Computed values

Crystal	Space group	System	experiment	Functional	Remark	Result
AuSn2	No. 225	-	-	DFT (PBEsol)	-	average DOS within approximately ±0.2 eV of the Fermi level 0.531 states/eV per atom; Fermi velocity averaged over the Fermi surface 9.644 10⁵ m/s
Au3Co3Fe2	No. 99	-	-	PET-OMat-S (machine-learned potential)	without LO-TO splitting	highest Γ-point phonon frequency 231 cm^-1
Al8CoY2	No. 123	at 5 GPa	-	DFT (PBE)	-	atomic volume 17.1 A^3/atom
cubic CsSnBr3	Pm-3m	-	-	TASK	-	hole eff. mass (directional harmonic avg.) 0.097 m0
HfSe2 (hafnium diselenide)	-	two-dimensional structure	-	hybrid DFT (HSE06)	-	calculated bandgap energy 1.33 eV
C (carbon)	-	two-dimensional structure	-	CHGNet 0.3.0 (machine-learned potential)	-	lowest Γ-point phonon frequency excluding acoustic modes (imaginary reported as negative) 451.3 cm^-1
KS2Y	No. 166	-	-	MACE-MPA-0+D3(BJ) (machine-learned potential)	-	Hill shear modulus 30.13 GPa; Young's modulus (Voigt–Reuss–Hill average) 74.26 GPa; elastic stiffness c11 94.23 GPa; elastic stiffness c12 23.71 GPa; elastic stiffness c13 26.77 GPa; elastic stiffness c33 74.84 GPa
Al2AuInP4	No. 25	-2.4% uniaxial strain along [010], other dimensions held	-	DFT (PBE)	-	average DOS within approximately ±0.2 eV of the Fermi level 0.306 states/eV per atom
AgCoCu6	No. 123	-2% biaxial strain in the (001) plane	-	DFT (PBE)	doubtful	perpendicular strain ε_⊥ along the (001) normal 2.817 %
AlAsBiGa	No. 160	+1% biaxial strain in the (11-20) plane	-	DFT (PBE)	-	atomic volume 28.8 A^3/atom
ordered Sn0.625Ge0.375	No. 215	+1.2% biaxial strain in the (001) plane	-	DFT (PBEsol)	-	average DOS within approximately ±0.2 eV of the Fermi level 0.071 states/eV per atom; strain energy per atom 1.915 meV/atom; avg. in-plane stress (+ = tension) 0.885 GPa
willemite-II silicon nitride	-	+3.38% shear strain between [001] and [110]	-	DFT (LDA)	-	strain energy per atom 7.384 meV/atom; shear stress 7.398 GPa
ZrSiO4 (zirconium silicate)	No. 216	-	ZrSiO4 (I41/amd): volume 10.90 Å³/atom (diffraction)	DFT (PBEsol)	-	atomic volume 23.4 A^3/atom
Ag2SiF6 (silver hexafluorosilicate)	No. 225	-	-	DFT (PBEsol)	-	calculated bandgap energy 2.15 eV
CdO6Pb5	-	two-dimensional structure, +0.5% uniaxial strain in its plane, at right angles to a shortest lattice vector	-	revPBE	-	EA 1.81 eV
Br12CdCs4Pb3	No. 229	+2.4% biaxial strain in the (001) plane	-	DFT (r2SCAN)	-	electron band mass 0.31 m0
ZrN (zirconium nitride)	No. 194	-	ZrN (Fm-3m): formation enthalpy -87 kcal/mol (298 K)	revPBE	-	formation energy -1.66 eV atom⁻¹
wurtzite cadmium sulfide	No. 186	+4.5% shear strain between [11-20] and [0001]	-	Stillinger-Weber (force field)	-	strain energy per atom 6.132 meV/atom; shear stress 1.778 GPa
Ge2HfSi	No. 115	-	-	WC	-	average DOS within approximately ±0.2 eV of the Fermi level 0.470 states/eV per atom; Fermi velocity averaged over the Fermi surface 3.184 10⁵ m/s
Al2As3Ga	No. 156	-	-	PBE0@PBE	-	calculated bandgap energy 2.33 eV
CuO4Sn2Zn	No. 107	-	-	MACE-MPA-0 (machine-learned potential)	doubtful: it includes the strain energy of another functional's geometry	formation energy -1.09 eV atom⁻¹
La2LuO6Sc	No. 6	-0.5% uniaxial strain along [001]	-	CHGNet 0.3.0 (machine-learned potential)	-	strain energy per atom 0.095 meV/atom; uniaxial stress σ (positive in tension) -0.431 GPa
CrBr3 (chromium tribromide)	No. 148	-	optical gap 1.48 eV (1.6 K, photoluminescence)	DFT (LDA)	-	calculated bandgap energy 1.13 eV
InScN2	P3m1	on the lattice of InAlN2	-	revTPSS	-	calculated bandgap energy 1.63 eV